Computed values

LaYTi2O6 in No. 123 by SCAN (remark: doubtful: it includes the strain energy of another functional's geometry) => enthalpy of formation -3.44 eV atom⁻¹
CdHgSSe in Pmm2 by GGA-PBEsol => enthalpy of formation -0.37 eV atom⁻¹
Zr5TeS3 in No. 8 by r²SCAN => enthalpy of formation -1.33 eV atom⁻¹
TiCuAu in No. 191 by r²SCAN => enthalpy of formation -0.17 eV atom⁻¹
Mn2Ir4GaAl in P4/mmm by HSE06 (remark: doubtful: it includes the strain energy of another functional's geometry) => enthalpy of formation -0.68 eV atom⁻¹
La3Mn2O7 in No. 139 by r²SCAN => enthalpy of formation -3.05 eV atom⁻¹
Bi2Ge2S7 in No. 12 by GGA-PBEsol => enthalpy of formation -0.18 eV atom⁻¹
Hf2V3Mo2 in No. 166 by MACE-MPA-0 (machine-learned potential) => enthalpy of formation 0.08 eV atom⁻¹
Ta5Nb5Mn2 in Pmm2, Pmm2 order with 34% unlike pairs by OFR2 (remark: doubtful: it includes the strain energy of another functional's geometry) => enthalpy of formation -0.01 eV atom⁻¹
chalcostibite CuSbS2 in No. 62 by r2SCAN+D3(BJ) => enthalpy of formation -0.37 eV atom⁻¹; vs measured: formation enthalpy = -127 kJ/mol (at 298 K, by electromotive force measurements)
Tl2MnSiSe4 in No. 121 by r2SCAN+rVV10 => enthalpy of formation -0.65 eV atom⁻¹
ZrCo3Ge2Si2 in No. 6 by mBEEF (remark: doubtful: it includes the strain energy of another functional's geometry) => enthalpy of formation -0.27 eV atom⁻¹